When Sr₂InPO₆ [#225] is calculated with DFT (LDA) (remark: without LO-TO splitting), the maximum zone-center phonon frequency (no LO-TO splitting) is 856 1/cm.

We ran r2SCAN+SOC on Ga₅In₃N₈ [#156] and found that its electron band mass is 0.11 m_0.

When Mg₂SnGeO₆ [#146] is calculated with DFT-PBEsol, the hole effective mass m_h* harmonically averaged over directions is 1.855 m_0.

When Al₂Au [#140] (P = 9 GPa) is calculated with EAM (force field), the cell volume per atom is 16.9 Å³/atom. In experiments on Al2Au (Fm-3m) at ambient pressure, the volume is 18.00 Å³/atom (diffraction).

When TaWMoP₃ [#8] (under biaxial strain of -1% in the (100) plane) is calculated with DFT-PBE, the density of electronic states g(E) within roughly 0.2 eV on either side of the Fermi level is 0.492 states/eV per atom, the E_strain is 3.975 meV atom⁻¹ and the ⟨σ_∥⟩ (tension positive) is -4.149 GPa.

When SrMgO₂ [#62] is calculated with DFT (r2SCAN), the cell volume per atom is 13.8 Å³/atom.

When Ni₁₂Sn₃Sb [#25] is calculated with MACE-MPA-0 (machine-learned potential), the cell volume per atom is 12.9 Å³/atom.

We ran DFT (r2SCAN) on TaSi₅C₆ [#156] (under biaxial strain of -0.8% in the (112̄0) plane) and found that its length of lattice vector a is 3.103 Å, its c is 15.51 Å, its density ρ is 5.021 g/cc, its average distance from each atom to its closest neighbor is 1.896 Å, its distance from silicon to the closest atom in its first coordination shell is 1.871 Å and its maximum distance from Si to its first-shell neighbors is 1.905 Å.